Calculated properties

When a neutral Hf vacancy (10-fold site) in a sheet of Hf3Se2 (20-atom cell) is calculated with WC, the work function is 4.20 eV.
We ran DFT (PBEsol) on a two-dimensional crystal of TaMo₂S₆ (Cm) (2 layers thick) and found that its density of states within about 0.2 eV of the Fermi level is 0.324 states/eV per atom.
When CaRhBi₂ (P4/nmm) is calculated with PET-OMat-S (machine-learned potential), the volume is 26.4 Å³/atom.
When Rb2NiBi2 (Cmcm) is calculated with DFT (r2SCAN), the density is 5.958 g/cm³, the mean distance to the nearest neighbour is 2.991 Å, the lattice constant a is 7.611 Å, the lattice constant b is 14.67 Å, the lattice constant c is 6.467 Å and the mean distance from Rb to its 2 nearest neighbours is 3.558 Å.
We ran PET-OMat-S (machine-learned potential) on a neutral vacancy on the ruthenium sublattice in 6H-perovskite Ba₃LaRu₂O₉ (relative to the pure elements, supercell of 30 atoms) and found that its formation energy is 5.91 eV.
We ran hybrid DFT (HSE06) on a neutral Ba vacancy in BaZn2Bi2 (I4/mmm) (25-atom cell) and found that its density of states within about 0.4 eV of the Fermi level is 0.256 states/eV per atom.
We ran hybrid DFT (HSE06) on Sc₅Ag₄Sn (P4/mmm) and found that its density of states within about 0.4 eV of the Fermi level is 0.616 states/eV per atom.
When Sm₂CrMoO₈ (I-4m2) is calculated with MACE-MPA-0 (machine-learned potential) (remark: doubtful: the cell and its end members may not have kept one structure), the energy of mixing from SmCrO4 and SmMoO4 in the I41/amd structure is -20.08 meV/atom.
When Rb₂SrCr₂O₈ (R-3m) is calculated with hybrid DFT (HSE06), the density is 3.839 g/cm³, the mean distance to the nearest neighbour is 1.873 Å, the lattice constant a is 5.779 Å, the lattice constant c is 22.01 Å and the mean distance from Rb to its 10 nearest neighbours is 3.031 Å. Experiment gives Rb2SrCr2O8 (R-3m) a = 5.745, c = 21.854 Å (298 K, powder X-ray diffraction).
We ran MACE-MPA-0 (machine-learned potential) on Ba3Mn3Zn3Se8S (P1) (middle pair) (remark: not the ground state) and found that its interaction energy of the pair (negative for attraction) is -0.030 eV.
We ran DFT (PBEsol) on a neutral nickel-on-tin antisite in FeNiSnO₄ (Imma) (28 atoms per supercell) and found that its density of states within about 0.4 eV of the Fermi level is 0.443 states/eV per atom, its spin polarisation near the Fermi level is -66.50 % and its largest spin moment on one atom is 3.455 μB.
When substitutional arsenic on the sulfur site in NpOS (P4/nmm) (site fraction 1/8) is calculated with PET-OMat-S (machine-learned potential), the substitution energy is 2.05 eV.
We ran SevenNet-l3i5 (machine-learned potential) on a neutral C vacancy (site 1 of 2) in Ti2CN (P-1) (24-atom cell, from the pure elements) and found that its formation energy is 1.20 eV.
When a (100) slab of Sr₂CuFeO₃S (P4/nmm) (slab thickness = 9.6 Å) is calculated with hybrid DFT (HSE06), the largest spin moment on one atom is 4.053 μB.
When a (010) slab of InAl₄PAs₄ (Cm) (slab thickness = 4.0 Å) is calculated with DFT (r2SCAN), the surface energy is 0.66 J/m2.
When a neutral Sc-on-In antisite (site 1 of 2) in ScInGaN3 (C2) (36-atom cell, from the pure elements) is calculated with r²SCAN+rVV10+SOC (remark: doubtful: it includes the strain energy of another functional's geometry), the formation energy is -4.41 eV.
When TaV3O10 (P1) is calculated with vdW-DF (remark: doubtful), the mean electron effective mass is 3.28 m_e.
We ran r²SCAN+rVV10 on a (110) slab of PbZrF₆ (Cmme) (slab thickness = 15.6 Å) and found that its electron affinity is 2.92 eV.
When PdBiSe (P2₁3) is calculated with SCAN (remark: doubtful: it includes the strain energy of another functional's geometry), the formation energy is -0.37 eV/atom.
We ran DFT (r2SCAN) on a neutral copper interstitial in K₂AcBiSe₄ (P2/m) (relative to the pure elements, supercell of 32 atoms) and found that its formation energy is 1.61 eV.
When substitutional silicon on the platinum site in L10 CoPt (site fraction 1/16) is calculated with MACE-MPA-0 (machine-learned potential), the substitution energy is -0.49 eV.
When a (0001) slab of trigonal Na₃InCl₆ (slab thickness = 12.4 Å) is calculated with DFT (LDA), the electron affinity is 4.86 eV.
We ran hybrid DFT (HSE06) on PbAt₂ (R-3m) and found that its calculated smallest direct gap is 2.108 eV.
We ran SG4 on the (001) surface of KICl2 (C2/c) (13.0 Å film) and found that its surface energy is 0.04 J/m2.